| Compound | Space group | Case | experimental value | Theory | Cell volume per atom [Å^3/atom] |
|---|---|---|---|---|---|
| ordered Mg0.2Cd0.4Zn0.4Te | Imm2 | under biaxial strain of +2% in the (001) plane | - | PET-OMAD-S (machine-learned potential) | 32 |
| lanthanum lutetium oxide | I4/mcm | - | - | DFT-PBEsol | 14 |
| Al4B4N5As3 | P3m1 | - | - | MACE-MPA-0 (machine-learned potential) | 12 |
| BeIBr | Ima2 | under biaxial strain of -3.6% in the (001) plane | - | r²SCAN+D3(BJ) | 30 |
| HfNbO4 | P-4m2 | - | - | MACE-MPA-0 (machine-learned potential) | 11 |
| CuAu-ordered In0.5Ga0.5Sb | - | - | - | DFT (LDA) | 31 |
| W3Ag | Cmmm | at 4.5 GPa | - | r²SCAN+rVV10 | 16 |
| Ta2O5 | I4/mmm | at 10 GPa | Ta2O5 (Pmmm) at ambient pressure: volume = 12.73 Å³/atom (diffraction) | DFT (LDA) | 17 |
| KOs2S6 | Fd-3m | - | - | DFT-PBE | 24 |
| Heusler MnCo2Ge | - | - | - | DFT-r2SCAN | 11 |
| cubic perovskite STO | - | - | volume = 11.85 Å³/atom (diffraction) | PET-OMAD-S+D3(BJ) (machine-learned potential) | 12 |
| Co2Ag2AlSb | P3m1 | - | - | SevenNet-l3i5 (machine-learned potential) | 17 |
| rutile hafnia | P4_2/mnm | - | HfO2 (P21/c): volume = 11.53 Å³/atom (diffraction) | PET-OMAD-S+D3(BJ) (machine-learned potential) | 12 |
| Y3GaN4 | P3m1 | - | - | DFT-PBEsol | 16 |
| TiCuAl2 | R3m | - | - | BLYP | 16 |
| BaMoP2O8 | C2/m | under biaxial strain of +1.6% in the (001) plane | unstrained BaMoP2O8 (C2/m): volume = 14.06 Å³/atom (diffraction) | DFT-PBEsol | 14 |